DFT (r2SCAN) run on Ag2Mo3Si5 [Pmmn] finished: ΔEf = -0.3 eV atom⁻¹
r2SCAN+rVV10 run on GaRuYSb3 [P4/nmm] finished: average volume per atom = 23 A^3/atom
PBEsol+DMFT at 600 K with a fixed double counting run on VTi2Ba3N6 [P4/nmm], double counting: fixed, bands: pbesol, kelvin: 600 finished: relative DMFT spectral weight of the magnetic ions at the poorer gap edge (taken as 0 for no gap or a gap set by a wide band) = 0.00 %
DFT (r2SCAN) run on Cu2RhTiO6 [P-1] finished: energy relative to competing phases = 51 meV per atom, total DOS at the Fermi energy = 0.16 per eV per atom
DFT (r2SCAN) run on WZn3O5 [P3] finished: average volume per atom = 11 A^3/atom
r2SCAN+rVV10 run on Zr5P10O28F14 [C2/m] finished: average volume per atom = 14 A^3/atom
G₀W₀@r2SCAN run on CsMgB3F12 [R-3c] finished: calculated difference between the direct and fundamental G0W0 band gaps without excitonic effects = 0.00 eV
r2SCAN+U run on Mo2Mg3O6 [C2/c] finished: bulk modulus = 146 GPa
DFT (r2SCAN) run on ScMnN2 [P4/nmm] finished: density ρ = 5.11 g/cm^3, energy relative to competing phases = 29 meV per atom, cohesive energy of the solid = 5.56 eV atom⁻¹, total DOS at the Fermi energy = 0.17 per eV per atom
DFT (r2SCAN) run on Be2CaN2 [I4/mcm] finished: average volume per atom = 10 A^3/atom; vs measured: volume 10.64 Å³/atom (diffraction)
DFT (r2SCAN) run on RhSc3B2 [Cm] finished: average volume per atom = 15 A^3/atom
r2SCAN+rVV10 run on MoZr2O7 [P2_1] finished: average volume per atom = 13 A^3/atom
hybrid DFT (HSE06) run on AlV2B2O8 [P21/c] finished: calculated energy band gap = 2.2 eV
HSE06, with r2SCAN's spin-orbit correction run on InSbSe [Pm] finished: calculated bandgap of the PV cell absorber = 1.31 eV
r2SCAN+rVV10 run on Al3BiO6 [C2/c] finished: density ρ = 5.78 g/cm^3, energy relative to competing phases = 70 meV per atom, cohesive energy of the solid = 5.90 eV atom⁻¹
diffusion Monte Carlo on cohesion (with LDA's fixed nodes) run on BeB2C2 [Pm] finished: E_coh (DMC) = 6.25 eV atom⁻¹